{"formula": "ordered LiSbSe₁.₅S₀.₅", "sg": "Pm", "xc": "PW91", "energy of formation [eV per atom]": -0.66}
{"formula": "BaSr3S6", "sg": "Imm2", "xc": "PBEsol+D3(BJ)", "hole mass (harmonic mean over directions) [m_e]": 1.011, "highest zone-centre vibration of the computed cell [cm⁻¹]": 466.1, "energy of mixing from Ba2S3 and Sr2S3 in the I41md structure [meV/atom]": 17.07}
{"formula": "aluminum nitride (AlN)", "case": "(10-10) facet, 8.1 Å slab", "expt.": "bulk AlN (P63mc): band gap 6.1 eV (direct)", "xc": "HSE06", "calculated smallest direct gap [eV]": 3.828}
{"formula": "AlB₂N₃", "case": "nanosheet", "xc": "PBEsol", "electron affinity [eV]": 1.61}
{"formula": "GeSb₂Se₂Te₂", "sg": "R3m", "xc": "SCAN", "remark": "doubtful", "mean electron mass [electron masses]": 0.13}
{"formula": "La₂AgCuSb₄", "sg": "P-4m2", "case": "neutral antisite Ag on the Sb sublattice (site 2 of 3), 32-atom supercell, referenced to the pure elements", "xc": "PBE", "defect formation energy [eV]": 0.73}
{"formula": "skippenite (Bi2Se2Te)", "sg": "R-3m", "expt.": "Bi2Se2Te (alloy, R-3m): band gap 0.25 eV (ARPES at 10-80 K)", "xc": "LDA", "calculated band gap [eV]": 0.56}
{"formula": "4H-Ge", "sg": "P63/mmc", "case": "Ga substituting for Ge (site 2 of 2), 12.5% Ga", "xc": "rVV10", "calculated gap between filled and empty levels [eV]": 0.000}
{"formula": "ordered Cd₀.₂₅Zn₀.₇₅S", "case": "(11-20) thin film, film thickness ~8 Å, plane indexed on the ordered lattice, Te replacing the outermost S atoms", "xc": "PBE", "ionization potential [eV]": 5.96}
{"formula": "(010)-oriented Li₂Au₃Sn surface", "sg": "C2/m", "case": "4.2 Å slab", "xc": "PBE", "work function [eV]": 3.67}
{"formula": "SnPtS₄", "sg": "P3m1", "case": "Ga incorporated on the Pt sublattice, 1-in-4 replacement", "xc": "PET-OMat-S (machine-learned potential)", "remark": "doubtful: it includes the strain energy of another functional's geometry", "substitution energy [eV]": 0.39}
{"formula": "Mo₂Co₂Ni", "sg": "I4/mmm", "case": "Ga incorporated on the Co sublattice, 1-in-10 replacement", "xc": "PBEsol", "lattice constant a [Å]": 2.597, "lattice constant c [Å]": 18.44, "mean distance from the doped site to its 12 nearest neighbours [Å]": 2.598, "change in volume per atom [%]": 0.929}